Computed values

Within r²SCAN, La12Ru2Ag5 (space group Immm) is found to have an atomic volume of 30.2 Å³ per atom.

Within r2SCAN+rVV10, NaAgTe (space group #216) is found to have an atomic volume of 26.6 Å³ per atom.

RbLuHf2O6 (space group P-3m1) was studied in HSE06, where its atomic volume equals 13.3 Å³ per atom.

Sc5Pd2Pt8Al5 (space group #87) was studied in GGA-PBE, where its atomic volume equals 16.3 Å³ per atom.

A15 Nb3Sn (space group #223) was studied in GGA-PBE, where its atomic volume equals 18.8 Å³ per atom. Measurements on it find a volume of 18.33 Å³/atom (diffraction).

Within optB86b-vdW, BaSb2 (space group P21/m) is found to have an atomic volume of 34.6 Å³ per atom.

ZrIrAl (space group P-62m) was studied in r²SCAN, where its atomic volume equals 17.3 Å³ per atom.

Ta5Si3N (space group #193) was studied in r²SCAN, where its atomic volume equals 14.3 Å³ per atom.

natroxalate (Na2C2O4) was studied in HSE06, where its atomic volume equals 12.0 Å³ per atom. As measured, Na2C2O4 (P21/c) has a volume of 11.71 Å³/atom (140 K, diffraction).

VMoB4 (space group R3m) was studied in GGA-PBE, where its atomic volume equals 8.8 Å³ per atom.

Within r2SCAN+rVV10, Tl2PbF4 (space group #129) is found to have an atomic volume of 18.4 Å³ per atom.

Pa3Rh3Sb4 (space group #220) was studied in r2SCAN+rVV10, where its atomic volume equals 21.9 Å³ per atom.

Within r²SCAN, BaTa2Se4 (space group #25) (spin-unpolarized) is found to have an atomic volume of 25.1 Å³ per atom.

Within r2SCAN+U, CaMnTeO6 (space group #182) is found to have an atomic volume of 12.5 Å³ per atom.

Within r²SCAN, K3SbS2F4 (space group #1) is found to have an atomic volume of 22.1 Å³ per atom.

Sr2Mg2Mn2Ge3 (space group #107) was studied in r²SCAN, where its atomic volume equals 23.3 Å³ per atom.

Within r2SCAN+rVV10, HoScO2Br2 (space group #99) is found to have an atomic volume of 18.9 Å³ per atom.

CaAlTiN3 (space group #186) was studied in GGA-PBE, where its atomic volume equals 11.5 Å³ per atom.

ZrNbSb (space group #139) was studied in r²SCAN, where its atomic volume equals 21.2 Å³ per atom.

Within r²SCAN, CuMn2S3 (space group Cmc21) is found to have an atomic volume of 19.7 Å³ per atom.

layered LiCrO2 was studied in GGA-PBE, where its atomic volume equals 8.8 Å³ per atom. In the lab, it shows a volume of 8.76 Å³/atom (diffraction).

Within r²SCAN, LiBeNbO3 (space group #156) is found to have an atomic volume of 8.8 Å³ per atom.

TiVP2 (space group Pnnm) was studied in r²SCAN, where its atomic volume equals 15.1 Å³ per atom.

Within r²SCAN, Rb2O3(ClO4) (space group #38) is found to have an atomic volume of 17.2 Å³ per atom.

Within r2SCAN0, Ba3Al2O5Br2 (space group #139) is found to have an atomic volume of 17.9 Å³ per atom.

WRe2 (space group #191) was studied in GGA-PBE, where its atomic volume equals 15.6 Å³ per atom.

Within r2SCAN+rVV10, CuMo2Cl7 (space group #2) is found to have an atomic volume of 21.6 Å³ per atom.

Within GGA-PBE, NaCuO2 (space group C2/m) is found to have an atomic volume of 12.2 Å³ per atom. Measurements on NaCuO2 (C2/m) find a volume of 11.44 Å³/atom (diffraction).

Within r²SCAN, Mn8Rh (space group #139) is found to have an atomic volume of 14.3 Å³ per atom.

Within r2SCAN+U, Mn2CrWO6 (space group #1) is found to have an atomic volume of 11.2 Å³ per atom.

Mn2O3(OH) (space group #26) was studied in r²SCAN, where its atomic volume equals 9.2 Å³ per atom.

La2Eu2C2Cl5 (space group #71) was studied in r2SCAN+rVV10, where its atomic volume equals 24.3 Å³ per atom.